Computed values

InVO4-V | HSE12s | theoretical band gap: 3.4 eV
TiMo3S4Te4 in P3m1, uniaxial [11-20] strain of -0.5% | rVV10 | theoretical band gap: 0.0 eV
K3CuO2 in Ibam | r2SCAN meta-GGA | electron effective mass: 0.78 electron masses
ScPtPd2 in P4/mmm, at 5 GPa | PET-OMat-S (machine-learned potential) (remark: without LO-TO splitting) | highest zone-center phonon: 221 cm⁻¹
BTaO4 in F-43m | HSEsol | elastic Debye temperature: 410.1 K
MgCdTe2 in P-4m2 | HSE06 hybrid DFT | theoretical smallest direct gap: 2.273 eV
RbIrF6 in R-3m | DFT (PBEsol) | elastic constant C44: 4.14 GPa | largest spin moment on one atom: 0.992 μB | Poisson's ratio (Hill average): 0.311 | longitudinal speed of sound in a polycrystal: 2.184 km/s | transverse speed of sound in a polycrystal: 1.144 km/s | elastic Debye temperature: 149.0 K
CaTaO3 in Imma | HSEsol | density of states within about 0.4 eV of the Fermi level: 0.253 states/eV per atom
InBiS2 in R-3m | r2SCAN meta-GGA | volume: 26 Å³ per atom
CdInPSe in R3m | DFT (PBEsol) | formation energy: -0.4 eV per atom
HfTiSnO6 in P312, P = 4.5 GPa | DFT (PBEsol) | volume: 11 Å³ per atom
TaRh in P4/nmm | DFT (PBEsol) (remark: without LO-TO splitting) | highest zone-center phonon: 198 cm⁻¹
L12 Pt3Ag in Pm-3m | r2SCAN meta-GGA | lattice constant a: 3.969 Å | density: 18.41 g/cm³ | mean distance to the nearest neighbour: 2.806 Å | shortest distance from Ag to its first shell of neighbours: 2.806 Å | longest distance from Ag to its first shell of neighbours: 2.806 Å; vs measured: a = 3.89 Å (L1_2)
V3Al in P4/mmm | r2SCAN meta-GGA | density of states within about 0.4 eV of the Fermi level: 0.800 states/eV per atom
Rb2PdO2 in Cmc2_1 | HSE06 hybrid DFT | electron effective mass: 1.69 electron masses
La2GaTe in R-3m | DFT (PBEsol) | formation energy: -1.0 eV per atom
4H-ZnS in P63mc, +0.5% uniaxial strain along [0001] | Stillinger-Weber (force field) | energy relative to the unstrained cell: 0.092 meV/atom | uniaxial stress, positive in tension: 0.321 GPa
MoAu3 in Pmmn | DFT (PBEsol) | density: 17.23 g/cm³ | mean distance to the nearest neighbour: 2.777 Å | lattice constant a: 4.652 Å | lattice constant b: 5.927 Å | lattice constant c: 4.803 Å | mean distance from the Mo site to its 12 nearest neighbours: 2.856 Å
In4Al4NAs7 in R3m | PET-OMat-S (machine-learned potential) | formation energy: -0.3 eV per atom
InHCl in I4/mmm, P = 6 GPa | r2SCAN meta-GGA (remark: doubtful: two programs disagree under PBEsol) | volume: 19 Å³ per atom
CaScAu2Ga2 in P-3m1, P = 4 GPa | r2SCAN meta-GGA | density of states within about 0.2 eV of the Fermi level: 0.359 states/eV per atom
ZrPS in P4/nmm | optB86b-vdW | density of states within about 0.2 eV of the Fermi level: 0.329 states/eV per atom
ordered Mg0.5Cd0.25Zn0.25O in P-4m2, +1% (001) biaxial strain | r2SCAN meta-GGA | volume: 13 Å³ per atom
Hf3Rh2Cu in P4/mmm | r2SCAN meta-GGA | formation energy: -0.6 eV per atom
MgScCu2 in P63/mmc, on the lattice of MgLaCu2 | DFT-LDA | density of states within about 0.2 eV of the Fermi level: 0.809 states/eV per atom
tetradymite (Bi2Te2S) in R-3m, -2% uniaxial strain along [11-20] | DFT-LDA | energy relative to the unstrained cell: 2.318 meV/atom | uniaxial stress, positive in tension: -1.264 GPa
NbCuSn in P6_3/mmc | HSE06 hybrid DFT | theoretical band gap: 0.0 eV
Ga2Al2BN5 in Imm2 | r2SCAN meta-GGA | theoretical smallest direct gap: 3.618 eV
LaZnSi in I4_1md | N12 | density of states within about 0.2 eV of the Fermi level: 0.730 states/eV per atom
SbBr3 in P-1, at 2 GPa | SevenNet-l3i5+D3(BJ) (machine-learned potential) | volume: 30 Å³ per atom; vs measured: SbBr3 (P212121) at ambient pressure: volume = 34.39 Å³/atom (diffraction)
L10 VPt | DFT (PBEsol) | volume: 14 Å³ per atom; vs measured: volume = 14.08 Å³/atom (diffraction)
ZrCl4 in I-42m | HSE06+D3 | theoretical smallest direct gap: 5.965 eV